Calculated properties

Crystal, Symmetry, Case, experiment, Theory, Remark, Calculated min. direct gap [eV]
rhombohedral Ga2Al2Sb3As (11-20) surface, "R3m, No. 160", 4.3 Å film, -, GGA-PBE, -, 1.523
orthorhombic Ga2PSb (110) surface, "Pmn2_1, No. 31", 10.7 Å film, -, RPBE, -, 1.022
orthorhombic CeRhAs (010) surface, "Pnma, No. 62", 8.6 Å film, -, LDA, doubtful: the gap is so narrow that the bands may be crossed or inverted, 0.101
orthorhombic antimony selenide, "Pnma, No. 62", "two-dimensional structure, 2 layers", bulk Sb2Se3 (Pnma): smallest direct gap 1.22 eV, HSE, -, 1.354
orthorhombic In4GaAs5 (100) surface, "Imm2, No. 44", 8.6 Å film, "In0.8Ga0.2As (alloy, zinc blende, F-43m): band gap 0.56 eV (film, 77 K, photoluminescence)", HSE06+D3(BJ)-ATM, -, 1.424
Sc2O3, C2/m, "(100) surface, 5.6 Å film", bulk Sc2O3 (Ia-3): band gap 5.7 eV, GGA-PBEsol, -, 3.806
trigonal lutetium fluoride, "P-3m1, No. 164", -, -, HSE06@PBE, -, 10.14
trigonal MgZnO2, "P3m1, No. 156", -, "MgZnO2 (alloy, P63mc): band gap 4.5 eV (film)", PBE+D3, -, 1.797
rhombohedral SnBiSbTe4, "R3m, No. 160", "two-dimensional structure, 2 layers", -, LDA, -, 0.348
orthorhombic indium monoselenide (001) surface, "Pnnm, No. 58", 10.3 Å film, bulk InSe (hexagonal layered): smallest direct gap 1.4 eV, HSE06@PBE, -, 1.254
trigonal InAl2P2As (11-20) surface, "P3m1, No. 156", 4.0 Å film, -, HSE06@PBE, -, 2.851
rhombohedral Al2SeS, "R3m, No. 160", "two-dimensional structure, 2 layers", -, PBE+rVV10L, -, 2.492
beta-Y2Si2O7, C2/m, "(110) surface, 16.1 Å film", -, HSE06@PBE, -, 5.974
barium hydride chloride, -, "(100) slab, about 9 Å thick, with Pb for the outermost Ba", -, GGA-PBEsol, -, 2.216
alpha-cristobalite silica (001) surface, -, 8.8 Å film, "bulk SiO2 (P42/mnm): optical gap 8.75 eV (single crystal, 290 K, optical absorption threshold)", HSE, -, 5.340
cubic strontium fluoride (111) surface, "Fm-3m, No. 225", 13.5 Å film, -, HSE06@PBE, -, 8.407